Simulation summary

Q: What does PBEsol give for the point defect Ag_Mg in orthorhombic magnesium silicon nitride (site fraction 1/8)?
A: The theoretical widest DOS gap near the Fermi level EF is 3.071 eV and the theoretical HOMO-LUMO energy gap ΔEHL is 0.000 eV.
As measured, undoped MgSiN2 (Pna21) has a band gap of 5.6 eV (X-ray emission and absorption).

Task: estimate the LDA result for S substituting for As (site 2 of 2) in In3NAs2 [P3m1] (25% S).
Answer: N(E) within ~0.4 eV of EF 0.216 states/eV per atom

Task: estimate the HSE06 result for the (11-20) surface of Al2NP [R3m] (5.2 Å film).
Answer: E_vac − E_VBM 5.77 eV

Task: estimate the HSEsol result for the Hg₂SeTe (112̄0) surface [No. 160] (6.7-Å-thick slab).
Answer: theoretical band gap 1.33 eV

Task: estimate the BLYP result for a (0 1 0) slab of Au₂O₃ (gold(III) oxide) [No. 43] (12.8-Å-thick slab).
Answer: electron affinity 6.08 eV

Q: What does LDA give for the Al₅PAs₃Sb (112̄0) surface [No. 160] (6.1-Å-thick slab) (remark: doubtful: it includes the strain energy of another functional's geometry)?
A: The surface energy per unit area is 0.93 J m⁻².

Task: estimate the PET-OMat-S (machine-learned potential) result for the Hf₃ZrN₄ (112̄0) surface [No. 166] (8.0-Å-thick slab).
Answer: surface energy per unit area 2.19 J m⁻²

Task: estimate the rev-vdW-DF2 result for FeCl₃ (ferric chloride) [No. 149].
Answer: volume per atom 22.6 Å3/atom
In experiments on FeCl3 (R-3), the volume is 23.12 Å³/atom (diffraction).

Q: What does PET-OMat-S (machine-learned potential) give for the TiAlN₂ (112̄0) surface [No. 156] (4.7-Å-thick slab)?
A: The surface energy per unit area is 1.60 J m⁻².

Task: estimate the r2SCAN result for the (100) surface of Pd4S [P-421c] (7.7 Å film).
Answer: electron work function 4.95 eV

Task: estimate the LDA result for the B1 rubidium bromide (1 1 0) surface (12.1-Å-thick slab).
Answer: electron affinity 1.39 eV

Task: estimate the WC result for CdGa2O4 [R3m].
Answer: electron band mass 0.20 m_e

Task: estimate the PBE result for the TaNbC₂ (112̄0) surface [No. 187] (7.4-Å-thick slab).
Answer: nearest-neighbor distance averaged over all atoms 2.086 angstrom, geometric slab thickness excluding atomic radii 6.000 angstrom and shortest interatomic distance 2.027 angstrom

Q: What does PBEsol give for the α-tantalum (1 1 0) surface (20.9-Å-thick slab)?
A: The nearest-neighbor distance averaged over all atoms is 2.808 angstrom, the geometric slab thickness excluding atomic radii is 18.39 angstrom and the shortest interatomic distance is 2.764 angstrom.

Q: What does SCAN give for a (0 0 1) slab of MgC₂ (magnesium acetylide) [No. 139] (11.2-Å-thick slab)?
A: The electron affinity is 4.40 eV.

Q: What does PBE+D3(BJ) give for a 2D sheet of WMoS₂Se₂ [No. 8] (1L)?
A: The electron affinity is 3.89 eV.

Q: What does LDA give for the point defect V_O (q = 0) (site 3 of 5) in BiSbAs₂O₁₀ [No. 2] (28 atoms per supercell)?
A: The theoretical widest DOS gap near the Fermi level EF is 0.907 eV and the theoretical HOMO-LUMO energy gap ΔEHL is 0.907 eV.

Task: estimate the AM05 result for the point defect Ga_As (q = 0) in Ga₂AsSb [No. 156] (36 atoms per supercell).
Answer: N(E) within ~0.4 eV of EF 0.188 states/eV per atom

Q: What does HSE06@PBE give for a 2D sheet of Sb₄Se₅S [No. 31] (1L) (remark: doubtful)?
A: The electron affinity is 4.05 eV.

Q: What does PBEsol give for the rock-salt tantalum carbide (0 0 1) surface [No. 225] (4.4-Å-thick slab)?
A: The nearest-neighbor distance averaged over all atoms is 2.145 angstrom, the geometric slab thickness excluding atomic radii is 2.275 angstrom and the shortest interatomic distance is 2.145 angstrom.

Task: estimate the PBE+D3(BJ) result for Ga₈Te₃Se₃S₂ [No. 6].
Answer: cell parameter a 6.643 angstrom, length of lattice vector b 3.865 angstrom and lattice constant c 16.14 angstrom

Q: What does PBE give for Mn₃Fe₃Si₂ [No. 160] (remark: doubtful)?
A: The N(E) within ~0.4 eV of EF is 0.767 states/eV per atom, the near-EF spin polarization is 48.50 % and the highest spin moment of any atom is 2.410 Bohr magnetons.

Task: estimate the PBE result for B substituting for Si in Si2N2O [Cmc21] (1 in 12).
Answer: total spin magnetic moment of the cell 0.997 Bohr magnetons and highest spin moment of any atom 0.199 Bohr magnetons

Q: What does PW91 give for the antifluorite magnesium germanide (1 1 1) surface [No. 225] (11.0-Å-thick slab)?
A: The theoretical lowest direct band-gap energy E_dir is 0.790 eV.
In the lab, bulk Mg2Ge (antifluorite, Fm-3m) shows a smallest direct gap of 1.64 eV (E0 transition at k = 0, tentative assignment, electroreflectance).

Q: What does PBEsol give for Mg₄ZnO₅ [No. 12]?
A: The ΔHf is -2.54 eV per atom.

Task: estimate the PBE result for the point defect N_O (site 2 of 2) in MgSeO [No. 146] (site fraction 1/8).
Answer: substitution energy E_sub 3.76 eV

Task: estimate the PBE result for the point defect W_Hf (q = 0) in HfWO₄ [No. 123] (24 atoms per supercell).
Answer: N(E) within ~0.4 eV of EF 0.798 states/eV per atom

Q: What does PBEsol give for the WMoN (1 1 0) surface [No. 109] (4.5-Å-thick slab)?
A: The electron work function is 4.27 eV.

Q: What does revPBE give for L12 Pt3Fe [Pm-3m]?
A: The highest spin moment of any atom is 3.308 Bohr magnetons.
Experiment gives it an ordered moment of 3.3 μB (for Fe, neutron diffraction).

Task: estimate the PBEsol result for Fe2MnPtNi4 [Pmm2].
Answer: cell parameter a 3.594 angstrom, length of lattice vector b 3.572 angstrom, lattice constant c 7.191 angstrom, ρ 10.73 g/cm³, nearest-neighbor distance averaged over all atoms 2.486 angstrom and mean nearest-neighbour (NN) distance of manganese for a coordination number of 12 2.556 angstrom

Task: estimate the PBEsol result for the MgZnO₂ (1 1 0) surface [No. 123] (4.3-Å-thick slab) (remark: doubtful: it includes the strain energy of another functional's geometry).
Answer: surface energy per unit area 0.92 J m⁻²

Task: estimate the r2SCAN result for HfNI [R-3m].
Answer: hole eff. mass (directional harmonic avg.) 0.543 m_e